Simulation summary

Task: estimate the PBEsol result for rhombohedral lithium indium oxide [R-3m, no. 166] (remark: without LO-TO splitting).
Answer: highest zone-center phonon frequency 485 cm-1

Task: estimate the MACE-MPA-0 (machine-learned potential) result for tetragonal HfNbSi₂O₈ [I-4m2, no. 119] (remark: without LO-TO splitting).
Answer: highest zone-center phonon frequency 956 cm-1

Task: estimate the r2SCAN result for InGa2Al3Sb6 [Pm] (remark: without LO-TO splitting).
Answer: highest zone-center phonon frequency 325 cm-1

Q: What does PET-OMAD-S (machine-learned potential) give for BiAlPAs [P3m1] (remark: without LO-TO splitting)?
A: The highest zone-center phonon frequency is 364 cm-1.

Q: What does r2SCAN give for tetragonal K₂MgH₄ [I4/mmm, no. 139] (remark: without LO-TO splitting)?
A: The highest zone-center phonon frequency is 1186 cm-1.

Q: What does spline MEAM (force field) give for hexagonal diamond silicon [P6₃/mmc, no. 194] ((0001) biaxial strain, ε∥ = +3.6%, ε⊥ = 0) (remark: without LO-TO splitting)?
A: The highest zone-center phonon frequency is 461 cm-1.
In experiments on unstrained Si (4-layer polytype, P63/mmc), the highest zone-centre phonon is 516 cm⁻¹ (powder, Raman at room temperature).

Task: estimate the AM05 result for tetragonal MoSiAs [P4/nmm, no. 129] (remark: without LO-TO splitting).
Answer: highest zone-center phonon frequency 465 cm-1

Q: What does PET-OMAD-S+D3(BJ) (machine-learned potential) give for 6H-cadmium iodide [P-3m1, no. 164] ((0001) biaxial strain, ε∥ = +3%, ε⊥ = 0) (remark: without LO-TO splitting)?
A: The highest zone-center phonon frequency is 140 cm-1.

Q: What does PBE+D3(BJ) give for 1T-SnSSe (remark: without LO-TO splitting)?
A: The highest zone-center phonon frequency is 307 cm-1.

Q: What does PBEsol give for trigonal Ca₂SbI [P3m1, no. 156] (remark: without LO-TO splitting)?
A: The highest zone-center phonon frequency is 212 cm-1.

Task: estimate the PBE result for ω-titanium (remark: without LO-TO splitting).
Answer: highest zone-center phonon frequency 218 cm-1

Q: What does PBE+D3(BJ) give for rhombohedral InGaSeTe [R3m, no. 160] (biaxial ε∥ = +2.4%, (0001) plane) (remark: without LO-TO splitting)?
A: The highest zone-center phonon frequency is 242 cm-1.

Q: What does PET-OMAD-S (machine-learned potential) give for orthorhombic HfWSiPd [Pmmm, no. 47] (same cell size and shape as HfWSiGe) (remark: without LO-TO splitting)?
A: The highest zone-center phonon frequency is 316 cm-1.

Q: What does PBEsol give for hexagonal close-packed platinum (remark: without LO-TO splitting)?
A: The highest zone-center phonon frequency is 183 cm-1.

Task: estimate the PBE result for tetragonal TiAgAl₂ [P4/mmm, no. 123] (at 1.5 gigapascals) (remark: without LO-TO splitting).
Answer: highest zone-center phonon frequency 329 cm-1

Q: What does PBE+D3(BJ) give for trigonal GaAlP₂ [P3m1, no. 156] (remark: without LO-TO splitting)?
A: The highest zone-center phonon frequency is 442 cm-1.